Computed values

AlZr4N3 in P63/mmc by TPSS => average DOS within approximately ±0.4 eV of the Fermi level 0.255 states/eV per atom
SnSi4C5 in R3m, ε_[0001] = +0.8%, uniaxial by MACE-MPA-0 (machine-learned potential) => volume per atom 12 A^3/atom
gamma-HMnO2, at p = 4 GPa by HSE06 => magnetic moment per atom 0.0 μB per atom
Zn2AsF in R3m, at 10 GPa by r²SCAN => volume per atom 14 A^3/atom
antiperovskite SnCo3C, +1.2% (001) biaxial strain by WC => volume per atom 11 A^3/atom
WNbO4 in Pmn21, [100]–[001] shear strain: +4.5% by r²SCAN => computed E_gap 0.0 eV
Mg2SSe in P4/mmm, uniaxial strain ∥ [110]: +1.5%, transverse dimensions constant by PBEsol => electron effective mass 0.31 mₑ
Zr2S3Se, atomically thin sheet, lattice parameters set to Sn2S3Se values by LDA => computed min. direct gap 0.843 eV
B2 RuTa in Pm-3m by PBE+rVV10L => computed E_gap 0.0 eV
BaSrHfTiO6 in P4/nmm, -1.5% biaxial strain in the (001) plane by PBEsol => volume per atom 13 A^3/atom
B5Al3N8 in P3m1 by r²SCAN => computed min. direct gap 5.861 eV
cubic perovskite TiBaO3, ε_[110] = -0.5%, uniaxial by PW91+U => electron effective mass 0.66 mₑ; vs lab value: unstrained TiBaO3 (P4mm): electron mass 6.5 m_e
MoNbS4, atomically thin sheet, uniaxial strain of +1% in the sheet plane, transverse to the shortest primitive vector by PET-OMAD-S (machine-learned potential) => ΔE vs. the undeformed cell 0.771 meV atom⁻¹, uniaxial stress (tension positive) 0.818 N/m
In4PdEu in Cmcm by PBE+U => ΔHf -0.5 eV/atom
Mg3In2O5F2 in I4/mmm by HSE03 => computed E_gap 1.0 eV
Ni in Fm-3m, spins alternating (111) planes by r²SCAN => magnetic moment per atom 0.0 μB per atom; vs lab value: Ni (fcc, Fm-3m): saturation moment per atom 0.6 μB
Ni3GeSi2 in Pmm2, +1% (001) biaxial strain by PBE => volume per atom 12 A^3/atom
Pb2SSe in Pmmm by HSE06 => computed min. direct gap 0.875 eV; vs lab value: PbS0.5Se0.5 (alloy, Fm-3m): band gap 0.33 eV (300 K)
NbBiCa2O6 in I4/m, lattice parameters set to Sr2BiNbO6 values by PBE => electron effective mass 0.59 mₑ
BaPbZrSnO6 in P4mm by PBE => ΔHf -2.3 eV/atom
chalcopyrite-type LiPN2 by PET-MAD-S 1.6 (machine-learned potential) => volume per atom 9 A^3/atom; vs lab value: volume 9.31 Å³/atom (diffraction)
In5P4As in R3m by vdW-DF-cx => computed E_gap 0.2 eV
SiGe in Imm2, +1% (010) biaxial strain by PBEsol => hole effective mass (harmonic mean over directions) 0.137 mₑ, ΔE vs. the undeformed cell 2.315 meV atom⁻¹, mean biaxial stress (tension positive) 1.808 GPa
ScAl2N3 in P63mc, +3.38% shear strain between [1-100] and [11-20] by r²SCAN (remark: without LO-TO splitting) => highest-frequency Γ mode without LO–TO splitting 840 cm^-1
Hf3SSe5 in P3m1, at 1 GPa by PBE0 => computed E_gap 1.5 eV
SnSi4 in R-3m, +2.4% biaxial strain in the (10-10) plane by PBE => computed E_gap 0.0 eV
Al3GaB2P6 in Cm, -4.5% (100) biaxial strain by PET-MAD-S 1.6 (machine-learned potential) => ΔE vs. the undeformed cell 46.48 meV atom⁻¹, mean biaxial stress (tension positive) -10.03 GPa
TaTe2, atomically thin sheet by MACE-MPA-0 (machine-learned potential) (remark: without LO-TO splitting) => highest-frequency Γ mode without LO–TO splitting 186 cm^-1
Mn2LaSi2 in I4/mmm, ε_[110] = +1.5%, uniaxial by MACE-MPA-0 (machine-learned potential) => volume per atom 18 A^3/atom; vs lab value: unstrained Mn2LaSi2 (I4/mmm): volume 18.03 Å³/atom (diffraction)
Li3V3NbO8 in R-3m by PBE (remark: not the ground state) => ΔHf -2.3 eV/atom
Sb4PO4I in C2/m by MACE-MPA-0 (machine-learned potential) (remark: without LO-TO splitting) => highest-frequency Γ mode without LO–TO splitting 507 cm^-1
Ni2Pd2SiGe3 in Pm, +1.5% (001) biaxial strain by PET-OMat-S (machine-learned potential) => volume per atom 15 A^3/atom